First-principles data

Task: estimate the r²SCAN result for a freestanding sheet of Nb2 S3 Se1 (+1.2% biaxial strain in its plane) (remark: doubtful).
Answer: work function 6.13 eV

Task: estimate the PET-MAD-S 1.6 (machine-learned potential) result for A15 trivanadium silicide (space group Pm-3n) (+1% biaxial strain in the (111) plane).
Answer: volume 13.0 Å³ per atom
Experimentally, unstrained V3Si (Pm-3n) has a volume of 13.15 Å³/atom (diffraction).

Task: estimate the PET-OMAD-S (machine-learned potential) result for HfZrTiN3 (space group Imm2) (+1.6% uniaxial strain along [100], other dimensions held).
Answer: energy relative to the unstrained cell 3.412 meV/atom and uniaxial stress, positive in tension 6.219 GPa

Q: What does r²SCAN give for Ta2Nb3C5 (space group Amm2) (on the lattice of Ta2Nb3N5)?
A: The density of states within about 0.2 eV of the Fermi level is 0.716 states/eV per atom.

Task: estimate the PBEsol result for Cd1 O3 Zn2 (space group Cm) (+1.5% uniaxial strain along [100]).
Answer: energy relative to the unstrained cell 0.754 meV/atom and uniaxial stress, positive in tension 1.379 GPa

Q: What does HSEsol give for Cd1 K2 Se4 Si1 (space group I-4) (+1% uniaxial strain along [110])?
A: The calculated band gap is 2.81 eV.

Task: estimate the PBEsol result for Hf1 Ni2 Si4 Zr1 (space group Pm) (+0.75% biaxial strain in the (001) plane).
Answer: lattice constant a 5.187 Å, lattice constant b 3.872 Å, lattice constant c 5.578 Å, density 7.402 g/cm³, mean distance to the nearest neighbour 2.447 Å and shortest distance from Si to its first shell of neighbours 2.346 Å

Task: estimate the PBE result for MgCd2Zn2O5 (space group C2/m).
Answer: shortest distance from Zn to its first shell of neighbours 2.140 Å and longest distance from Zn to its first shell of neighbours 2.283 Å

Task: estimate the PET-MAD-S 1.6+D3(BJ) (machine-learned potential) result for Mo4 S3 Se4 Te1 (space group Cm).
Answer: lowest optical phonon at the zone centre (negative if imaginary) 21.45 cm⁻¹

Q: What does MACE-MPA-0 (machine-learned potential) give for Ca3 Nb2 O9 Sr1 (space group P-3m1)?
A: The formation energy is -2.88 eV per atom.

Task: estimate the PET-OMat-S (machine-learned potential) result for Co1 Ni9 Pt2 (space group P4/mmm).
Answer: volume 11.7 Å³ per atom

Task: estimate the HSE06@PBE result for Al1 As6 Ga6 In1 P2 (space group Cm) (+2.25% shear strain between [100] and [010]).
Answer: calculated smallest direct gap 1.406 eV